Pb3Sn2S5 (C2/m), (010) surface, 8.4 Å film by HSE06 hybrid DFT → ionization energy 4.92 eV
MgTiO3, neutral Mg-on-Ti antisite in a sheet, 30-atom cell, from the pure elements by r2SCAN meta-GGA → defect formation enthalpy ΔHf 7.17 eV
Ruddlesden-Popper Ba₂ZrO₄ (001), 6.7 Å thick by DFT (PBEsol) → CBM depth below vacuum 1.07 eV
TiCuAl2 (Pmn21), (100) surface, 4.1 Å film by DFT-LDA → electron work function 4.48 eV
CuSe (F-43m) by PBE+D3 → DOS near EF (about ±0.2 eV) 0.779 states/eV per atom, average band velocity magnitude at EF 5.427 10⁵ m/s
Nb3Au (Fm-3m) by DFT (PBE) → ρ 11.00 g cm⁻³, mean nearest-neighbour distance 2.857 angstrom, lattice constant a 6.598 angstrom, Nb–neighbour distance averaged over the 8 closest atoms 2.857 angstrom, Au–neighbour distance averaged over the 8 closest atoms 2.857 angstrom
ordered W₀.₂₅Mo₀.₇₅Te₂ (Imm2), neutral tungsten on the molybdenum site (W_Mo) (site 2 of 2), 24-atom simulation cell by rev-vdW-DF2 → calculated maximum gap around the Fermi energy 0.734 eV, calculated energy separation between the highest filled and lowest empty states 0.734 eV
Co (Fm-3m), (001) surface, 6.9 Å film by DFT (PBEsol) → surface energy per unit area 2.99 J m⁻² [experiment: Co (Fm-3m): mean surface energy = 2.282 J/m² (high temperature, near melting point)]
Hf₂Al₃ (100) (Fdd2), 7.1 Å thick by DFT (PBEsol) → surface energy per unit area 1.95 J m⁻²
M'-YTaO₄ (010) (P2/c), 11.1 Å thick by DFT (PBE) → ionization energy 7.54 eV
In₃NPAs (P3m1), neutral nitrogen on the phosphorus site (N_P) (site 2 of 2), 36-atom simulation cell by DFT (PBE) → calculated energy separation between the highest filled and lowest empty states 0.000 eV
GaBNSb (112̄0) (P3m1), 3.4 Å thick by DFT (PBEsol) → mean nearest-neighbour distance 1.728 angstrom, film thickness (nucleus to nucleus) 2.686 angstrom, shortest interatomic contact 1.396 angstrom
GeC₃ (P4̄m2) by HSE06@PBE → calculated maximum gap around the Fermi energy 2.301 eV, calculated energy separation between the highest filled and lowest empty states 2.301 eV
brucite MgH2O2 (P-3m1), sheet, 1 layer by PBE+D3 → ionization energy 4.59 eV
ordered ZnS₀.₇₅Se₀.₂₅ (P3m1), neutral vacancy on the zinc sublattice (V_Zn) (site 4 of 4), vs. pure elements, 32 atoms/cell by PET-OMat-S (machine-learned potential) → defect formation enthalpy ΔHf 2.96 eV
IrCo2 (Immm), (100) surface, 3.9 Å film by DFT (PBEsol) (remark: doubtful) → electron work function 4.79 eV
Ta₃Nb₃AsP₅ (Cm) by PET-OMat-S (machine-learned potential) → enthalpy of formation -0.89 eV per atom
ordered Zr₀.₅Ti₀.₅O₂ (Pmc2₁) by DFT (PBE) → lattice constant a 3.902 angstrom, unit-cell parameter b 9.426 angstrom, c-axis lattice parameter 6.193 angstrom
tetragonal WSi₂ (001), 15.7 Å thick by rev-vdW-DF2 (remark: doubtful: it includes the strain energy of another functional's geometry) → surface energy per unit area 2.73 J m⁻²
Mg₆GaSb (Pmm2), substitutional bismuth on the antimony site (Bi_Sb), substituted fraction x = 1/4 by DFT (PBEsol) → ΔE_sub 0.21 eV
tetrarooseveltite (BiAsO₄), (001) surface plane, 11.9 Å thick by RPBE → calculated energy gap 2.45 eV
HfZrN (100) (Pmn2₁), 8.2 Å thick by r2SCAN+SOC (remark: doubtful: it includes the strain energy of another functional's geometry) → surface energy per unit area 2.44 J m⁻²
In5AlAs6 (Pmm2) by r2SCAN meta-GGA → cell volume per atom 27.4 Å3/atom
scheelite HfGeO₄ (101), 8.8 Å thick by DFT (PBEsol) → CBM depth below vacuum 2.93 eV
PbZnPF (P4/nmm), (100) surface, 4.0 Å film by DFT (PBEsol) → CBM depth below vacuum 3.06 eV
Au₂AgPd₅In₂ (Pm) by SevenNet-l3i5 (machine-learned potential) → cell volume per atom 17.6 Å3/atom
Nb (110) (Im3̄m), 18.5 Å thick by DFT (PBEsol) → DOS near EF (about ±0.2 eV) 1.376 states/eV per atom
TaInSe₂ (P6̄m2) by DFT (PBE) → DOS near EF (about ±0.2 eV) 0.372 states/eV per atom, average band velocity magnitude at EF 4.913 10⁵ m/s
ordered Si₀.₅Ge₀.₂₅Sn₀.₂₅ (112̄0) (R3m), H-capped slab of thickness 8.3 Å by PBE+D3(BJ) → CBM depth below vacuum 3.35 eV
K₂AgTaS₄ (010) (Fddd), 10.1 Å thick by DFT (PBE) → ionization energy 5.05 eV
TaMo₄ (010) (Fmmm), 4.5 Å thick by DFT (PBE) → DOS near EF (about ±0.2 eV) 0.954 states/eV per atom
Bi2Te3 (R-3m), sheet, 2 layers by LDA (VWN) → calculated energy gap 0.51 eV [experiment: Bi2Te3 (R-3m): band gap = 0.5 eV (film, 1 layer, In situ ARPES)]